## La5Ge3 (P6_3/mcm)
LDA results
volume: 28.2 Å³/atom

## zircon LuVO4
MS2 results
volume: 12.8 Å³/atom
observed: volume = 12.80 Å³/atom (298 K, diffraction)

## CsCu2I3 (Cmcm)
BLYP results
remark: it relaxed far from the starting structure
volume: 43.3 Å³/atom
observed: volume = 35.30 Å³/atom (diffraction)

## orthorhombic Mo2C
LDA results
volume: 12.0 Å³/atom

## klockmannite CuSe
optB88-vdW results
volume: 20.6 Å³/atom
observed: volume = 19.31 Å³/atom (diffraction)

## Yb2Ti2O7 (Fd-3m)
vdW-DF2 results
volume: 12.3 Å³/atom
observed: volume = 11.48 Å³/atom (293 K, diffraction)

## Mo2BC (Cmcm)
vdW-DF2 results
volume: 11.0 Å³/atom

## RbPb2Br5 (I4/mcm)
rev-vdW-DF2 results
volume: 32.0 Å³/atom
observed: volume = 32.05 Å³/atom (diffraction)

## perovskite SmScO3
revTPSS results
volume: 12.7 Å³/atom
observed: volume = 12.70 Å³/atom (diffraction)

## YNiAl2 (Cmcm)
PBEsol results
volume: 17.3 Å³/atom

## CsCl-type FeAl
PBEsol results
volume: 11.5 Å³/atom
observed: volume = 12.32 Å³/atom (diffraction)

## GaCl3 (C2/m)
rev-vdW-DF2 results
volume: 29.1 Å³/atom
observed: volume = 29.31 Å³/atom (diffraction)